Simulation summary

Compound, Space group, System, Functional, Remark, Theoretical band gap [eV], experiment
orthorhombic NbCrP, Pnma, -, PBE, -, 0.00, -
rhombohedral Si2CGe, R3m, -, PBE+D3(BJ), -, 0.00, -
monoclinic YSc2Al2N5, C2/m, -, PBEsol, -, 0.49, -
rutile SnO2, P42/mnm, "(001) facet, 8.0 Å film", HSE06@PBE, -, 2.21, SnO2 (P42/mnm): band gap = 3.6 eV (n-type)
cubic Cs2TeI6, Fm-3m, -, PBEsol, -, 1.15, "band gap = 1.5 eV (powder, 300 K, UV-vis absorption)"
rhombohedral CuGaPCl, R3m, "(11-20) facet, 7.7 Å film", HSE06, -, 2.87, -
monoclinic Ru2GeSi, P21, -, PBE, doubtful: the gap is so narrow that the bands may be crossed or inverted, 0.14, "RuSi0.5Ge0.5 (alloy, P213): band gap = 0.2 eV (electrical transport)"
CsCl-type YCu, -, "(110) facet, 4.8 Å film", r2SCAN, -, 0.00, "bulk YCu (B2 (CsCl type), Pm-3m): band gap = 0 eV (a metal, no gap)"